DFT results

Ge$_3$AsO$_4$F$_3$ (P1, #1) / vdW-DF-C09 (remark: doubtful: it includes the strain energy of another functional's geometry) / heat of formation -1.54 eV per atom
Ir$_3$RuO$_8$ (Immm, #71) / DFT-r2SCAN / length of lattice vector a 6.297 Å / unit-cell edge length b 6.342 Å / cell length c 6.344 Å / mass per unit volume 10.56 g/cc / ⟨d$_{NN}$⟩ 1.953 Å
SnBrI (Pnma, #62), +1.5% biaxial strain in the (001) plane / r²SCAN+rVV10 / length of lattice vector a 8.995 Å / unit-cell edge length b 4.433 Å / cell length c 10.47 Å / mass per unit volume 5.177 g/cc / ⟨d$_{NN}$⟩ 2.866 Å / min. I–1NN distance 3.072 Å
Hf2Sn3Se10 (C2/m), +0.75% biaxial strain in the (001) plane / HSE06+D3(BJ) / calculated electronic band gap 0.49 eV
Cr$_3$Re$_4$ (I4/mmm, #139) / PET-OMat-S (machine-learned potential) / bulk modulus B$_0$ 299 GPa
ordered W$_{0.75}$Mo$_{0.25}$Si$_2$ (Cmmm, #65), +2.4% biaxial strain in the (010) plane / PET-MAD-S 1.6 (machine-learned potential) / total energy per atom referenced to zero strain 20.96 meV/atom / mean in-plane stress σ$_∥$ (positive = tensile) 10.04 GPa
ordered Ba$_{0.5}$Sr$_{0.5}$ZrAs$_2$O$_8$ (C2/m, #12), +2.4% shear strain between [010] and [001] / revPBE0 / calculated E$_g$^dir 6.315 eV
hexagonal GeO$_2$, -2% uniaxial strain along [0001] / PET-MAD-S 1.6 (machine-learned potential) / atomic volume 13.6 Å³/atom; vs expt.: unstrained GeO2 (P3121): volume 13.54 Å³/atom (298 K, diffraction)
Cs$_3$SO$_4$H (P$\bar{4}$3m, #215), +2% uniaxial strain along [111] / r²SCAN+rVV10 / electron effective mass m* 0.52 m₀
Pt$_3$AuCd$_4$ (P4/mmm, #123) / DFT-PBEsol / heat of formation -0.27 eV per atom
K$_3$SbO$_4$ (P$\bar{4}$3n, #218), on the lattice of Ag3SbO4 / DFT-PBEsol / calculated E$_g$^dir 3.325 eV
IF$_5$ (Cmc2$_1$, #36), +3% biaxial strain in the (001) plane / HSE06+BSE / binding energy E$_b$ of the lowest-energy direct exciton 3.011 eV / E$_X$ (lowest bright state) 3.592 eV / BSE refractive index at 589 nm 1.591
Hf6CoTe2 (P-62m) / PET-OMat-S (machine-learned potential) / heat of formation -0.42 eV per atom
Pb$_2$Hg$_3$S$_4$Se (R3m, #160) / PET-MAD-S 1.6 (machine-learned potential) (remark: without LO-TO splitting) / top zone-centre optical mode 273 1/cm
NaYSSe (R3m, #160) / optB88-vdW / heat of formation -2.05 eV per atom
tetragonal Li2MgSiTe4 (I-4) / DFT-PBEsol / atomic volume 30.1 Å³/atom